Simulation summary

- LiNbO3-type magnesium metasilicate: WC theoretical band gap 5.05 eV [experimental value: MgSiO3 (enstatite, Pbca): band gap 8.8 eV (300 K, normal-incidence specular reflectance)]
- rhombohedral KScO2 (R-3m), +1.6% biaxial strain in the (0001) plane, other dimensions held: PBE mean distance to the nearest neighbour 2.334 Å, shortest distance from K to its first shell of neighbours 2.761 Å, longest distance from K to its first shell of neighbours 2.761 Å
- MoSSe, 2D sheet, -2% biaxial strain in its plane: PET-OMAD-S (machine-learned potential) (remark: without LO-TO splitting) highest zone-center phonon 438 cm-1
- hexagonal YRu3Si2 (P6/mmm), +3% biaxial strain in the (10-10) plane: PBEsol (remark: doubtful) density of states within about 0.2 eV of the Fermi level 0.892 states/eV per atom
- tetragonal Rb2MnHgF6 (I4/mmm): PBE+U largest spin moment on one atom 4.620 μB
- monoclinic LiCoF4 (P2_1/c), +1% uniaxial strain along [100]: PBE (remark: not the ground state) magnetic moment 0.67 μB/atom
- epsilon-tetramanganese nitride: PBE (remark: doubtful) volume 10.5 Å³/atom [experimental value: volume 11.57 Å³/atom (diffraction)]
- trigonal tellurium, +3% biaxial strain in the (0001) plane, other dimensions held: PBEsol+D3 (remark: without LO-TO splitting) highest zone-center phonon 125 cm-1 [experimental value: unstrained Te (P3221): highest zone-centre phonon 142 cm⁻¹ (Raman)]